First-principles data

Within MACE-MPA-0+D3(BJ) (machine-learned potential), orthorhombic Bi1 O1 S2 Sb1 (Cmc2_1) is found to have a volume of 21 Å³ per atom.
Within MACE-MPA-0 (machine-learned potential), CaLaAg2Pb2 (P-3m1) is found to have a volume of 27 Å³ per atom.
orthorhombic Ni1 Pt1 Zr2 (Amm2) was studied in PET-OMat-S (machine-learned potential), where its volume equals 18 Å³ per atom.
monoclinic Ca2 Ga1 Pd6 (C2/m) was studied in HSE06, where its volume equals 18 Å³ per atom.
monoclinic NiGe2 (nickel digermanide) (C2/m) (+1.5% strain applied along the [100] axis) was studied in PBEsol, where its volume equals 15 Å³ per atom.
Within PBEsol, monoclinic Al3 As2 Ga1 N2 (Cm) (under biaxial strain of -1% in the (010) plane) is found to have a volume of 15 Å³ per atom.
hexagonal ScTe (scandium monotelluride) (P6_3/mmc) (under biaxial strain of -0.75% in the (10-10) plane) was studied in HISS, where its volume equals 25 Å³ per atom. As measured, unstrained ScTe (P63/mmc) has a volume of 24.71 Å³/atom (293 K, diffraction).
monoclinic Co1 Na2 Ni1 O4 (C2/m) was studied in MACE-MPA-0 (machine-learned potential), where its volume equals 10 Å³ per atom.